First-principles data

compound	space group	case	experimental value	theory	remark	V/N [Å^3/atom]
VF2Cl2	P2/c	at 4.5 GPa	-	r2SCAN+rVV10	-	16
SrPdMg	P-6m2	-	-	BLYP	-	29
Ta3Te4	P6_3/m	-	-	r²SCAN	-	26
Al4P3As	R3m	-0.5% biaxial strain in the (0001) plane	-	PET-OMat-S (machine-learned potential)	-	21
Cu2SnSb	P-6m2	-	-	PBEsol	-	19
α-SrAl2O4	-	-	volume = 13.71 Å³/atom (diffraction)	r2SCAN+D3(BJ)	-	14
CaInAlSe4	I-4	-	-	PET-OMat-S (machine-learned potential)	-	31
Y2PdAg	Fm-3m	-	-	r2SCAN+rVV10	-	22
zinc-blende MgTe	-	-1% uniaxial strain along [110]	unstrained MgTe (P63mc): volume = 32.42 Å³/atom (diffraction)	r²SCAN	-	34
Ca2Pd2CoNiP4	C222	-	-	PBEsol	-	15
Mg2AgAlSe4	I-42m	+0.8% biaxial strain in the (001) plane	-	TPSS	-	26
BaPt2Zn2	I4/mmm	at 1 GPa	-	PBEsol	-	20
CuIn3P2Se2	P-4m2	-	-	PET-OMAD-S (machine-learned potential)	-	25
HgZn3S4	Cm	at 0.5 GPa	-	PBEsol	-	20
ScAlN2	P3m1	-2.25% uniaxial strain along [11-20]	-	r²SCAN	-	12
Ta3Cr2	R-3m	-	-	HSE06	-	15
LaIrAl3	I4mm	-	-	SevenNet-0 (machine-learned potential)	doubtful: it relaxed to a cell whose proportions differ from the given one's by over 8%	21
CaYSi2	Amm2	-	-	PBEsol	-	22
Ti4AgInN2	P-6m2	-	-	optB88-vdW	-	14
W3Co	Pm-3n	-	-	PBEsol	-	14
CuO2	Immm	-	CuO2 (Fmmm): volume = 18.93 Å³/atom (diffraction)	PBEsol	doubtful	10
SnSi3Ge6	Cm	at 4 GPa	-	r²SCAN	-	22
Hg2TeS	P-4m2	-	-	r²SCAN	-	31
InAl2P2Sb	Imm2	-	-	r²SCAN	-	25